Calculated properties

DFT-LDA run on potassium metagallate (Pna2₁) (remark: doubtful) finished: reciprocal of the direction-averaged inverse hole effective mass = 3.988 m0
PET-OMat-S (machine-learned potential) run on Ir₅Cd (P4/mmm), keeping the Pt₅Cd lattice (remark: without LO-TO splitting) finished: ω_max(Γ) = 177 cm⁻¹
DFT (PBEsol) run on TeO2 (C2), +3% biaxial strain in the (100) plane (remark: doubtful: it relaxed to a cell whose proportions differ from the given one's by over 8%) finished: theoretical min. direct gap = 2.759 eV [experiment: unstrained TeO2 (alpha-TeO2 (paratellurite), P41212): smallest direct gap = 3.79 eV (powder, diffuse reflectance spectroscopy)]
r2SCAN-L run on HfNb₂Si₂C₅ (R3m) finished: theoretical band gap = 0.00 eV
DFT-LDA run on tetragonal scheelite bismuth vanadium tetraoxide (I4₁/a) finished: volume per atom = 12.4 Å³/atom [experiment: BiVO4 (Pbcn): volume = 13.46 Å³/atom (diffraction)]
HSE06 hybrid DFT run on ordered In₀.₅Ga₀.₅As (R3m) finished: theoretical band gap = 0.45 eV [experiment: In0.5Ga0.5As (alloy, F-43m): band gap = 0.81 eV]
DFT (PBEsol) run on Zr5TiSn2 (I4/mmm), +3% shear strain between [001] and [110] (remark: without LO-TO splitting) finished: ω_max(Γ) = 213 cm⁻¹
r2SCAN meta-GGA run on NiLiZn₅ (P4/mmm) finished: N(E) within ~0.2 eV of EF = 0.351 states/eV per atom
optB88-vdW run on Ag2SeI4 (I4/m), on the lattice of Ag2TeI4 finished: theoretical band gap = 1.22 eV
r2SCAN meta-GGA run on Cu₇P (Fm3̄m) finished: ΔEf = 0.03 eV atom⁻¹
SevenNet-0 (machine-learned potential) run on Co₂PtPd (P4/mmm) finished: lowest optical-branch frequency at the BZ center (negative for an imaginary mode) = 78.45 cm⁻¹
HSE03 run on NiAl₂ (P6̄2m) finished: theoretical band gap = 0.00 eV
DFT (PBEsol) run on Zr₂CrN (R3̄m) finished: lowest optical-branch frequency at the BZ center (negative for an imaginary mode) = 91.41 cm⁻¹
DFT (PBEsol) run on Li2TiN2 (P-3m1) finished: volume per atom = 8.7 Å³/atom
DFT (PBEsol) run on CsK2BiF6 (R3) finished: Voigt–Reuss–Hill shear modulus = 8.80 GPa, Young's modulus (Voigt–Reuss–Hill average) = 23.60 GPa, C11 = 45.15 GPa, C12 = 27.13 GPa, C13 = 17.67 GPa
r2SCAN+D3(BJ) run on Po₃TeCl₄ (Cm) finished: effective mass of electrons = 0.26 m0
HISS run on LaAgTe (P4/nmm) finished: lowest optical-branch frequency at the BZ center (negative for an imaginary mode) = 40.42 cm⁻¹
MS-PBEl run on Pt4AgTi3Cu2 (Pmmm) (remark: doubtful: it includes the strain energy of another functional's geometry) finished: enthalpy of mixing ΔH_mix from the Pmmm end members Pt₄AgCu₅ and Pt₄AgTi₅ = -103.8 meV/atom
PBE0 run on K₂SeCl₄ (I4/mmm) finished: bulk elastic modulus = 12 GPa
optB88-vdW run on AgAuN₄Te₂ (P1̄), under uniaxial strain of +1.5% in the [010] direction finished: σ (uniaxial, tension positive) = 0.139 GPa
HSE06 hybrid DFT run on Nb₃CoAl₃Ge₂ (P6̄2m) finished: theoretical band gap = 0.00 eV
DFT (PBEsol) run on Mg₄IrCuGe₂ (P6̄m2) finished: C33 = 136.0 GPa, C44 = 46.73 GPa, Voigt-Reuss-Hill Poisson ratio ν_VRH = 0.261, polycrystalline P-wave velocity = 5.029 km s⁻¹, isotropic aggregate VS = 2.861 km s⁻¹, Debye characteristic temperature from elastic data = 367.4 K
PET-OMAD-S (machine-learned potential) run on HgZn₃TeS₃ (Cm) finished: volume per atom = 22.7 Å³/atom
r2SCAN+SOC run on BeHg3S4 (P-43m) finished: volume per atom = 22.3 Å³/atom